First-principles data

## triclinic C3H6N8 [P-1]
r2SCAN+D3(BJ) results
theoretical bandgap: 4.32 eV

## tetragonal ordered Hf0.2Ti0.8N [I4/mmm], ε_[110] = +2.25%, uniaxial
r2SCAN results
theoretical bandgap: 0.00 eV

## monoclinic AsSe (arsenic monoselenide) [P2_1/c], [010] axis strained by +2%, remaining dimensions unchanged
SCAN0 results
theoretical bandgap: 2.66 eV
observed: unstrained AsSe (amorphous): optical gap 2.0 eV (approximate)

## tetragonal TaPd6Zn [P4/mmm], at a pressure of 9 GPa
r2SCAN+SOC results
theoretical bandgap: 0.00 eV

## orthorhombic Mg3Y2Co2 [Cmmm], shear strain of +2.4% between the [100] and [010] directions
LDA results
theoretical bandgap: 0.00 eV

## tetragonal CaMnRuSi2 [I-4m2], ↑↑↓ spin order
HISS results
theoretical bandgap: 0.00 eV

## orthorhombic Ca3SiO [Imma]
N12 results
remark: doubtful: the gap is so narrow that the bands may be crossed or inverted
theoretical bandgap: 0.02 eV
observed: band gap 0.87 eV (powder, diffuse reflectance)

## tetragonal UGeSe [I4/mmm]
HSE06 results
theoretical bandgap: 0.00 eV

## orthorhombic Zr2TiCo2Si3 [Cmc2_1], -1% (001) biaxial strain
PBEsol results
theoretical bandgap: 0.00 eV

## PdSe2F2 [P-1]
rev-vdW-DF2 results
theoretical bandgap: 0.31 eV

## Ni6CuAgGa4 [I4/mmm]
MS-B86bl results
theoretical bandgap: 0.00 eV

## orthorhombic Cs4Ca2Cl4IBr3 [Amm2], [010] axis strained by +1%, remaining dimensions unchanged
RS-DDH results
remark: doubtful: differences from other cells or methods may come from unequal k-meshes, smearings or other settings
theoretical bandgap: 6.86 eV